Benchmark for CdCl2-type NiBr2

### Band gap
| source | value | notes |
|---|---|---|
| experiment | 3.5 eV | single crystal, 100 K, photoconductivity |
| r2SCAN meta-GGA | 1.86 eV | calculated |

### Volume
| source | value | notes |
|---|---|---|
| experiment | 24.21 Å³/atom | diffraction |
| r2SCAN meta-GGA | 24.71 Å³/atom | calculated |
| r2SCAN+rVV10 | 25.37 Å³/atom | calculated |

### Formation energy
| source | value | notes |
|---|---|---|
| experiment | -212 kJ/mol, or -0.732 eV/atom | formation enthalpy, 298.15 K, solution calorimetry in HCl |
| experiment | -212.1 kJ/mol, or -0.7328 eV/atom | formation enthalpy, 298.15 K |
| experiment | -212.2 kJ/mol, or -0.7331 eV/atom | formation enthalpy, 298 K |
| r2SCAN+rVV10 | -0.675 eV/atom | calculated |
| r2SCAN meta-GGA | -0.706 eV/atom | calculated |

### Density
| source | value | notes |
|---|---|---|
| experiment | 5.098 g/cm³ | trigonal |
| experiment | 5.1 g/cm³ | - |
| r2SCAN+rVV10 | 4.77 g/cm³ | calculated |
| r2SCAN meta-GGA | 4.89 g/cm³ | calculated |

### Cohesive energy
| source | value | notes |
|---|---|---|
| experiment | 2.96 eV per atom | heats of formation |
| experiment | 2.97 eV per atom | - |
| r2SCAN meta-GGA | 3.14 eV/atom | calculated |
| r2SCAN+rVV10 | 3.3 eV/atom | calculated |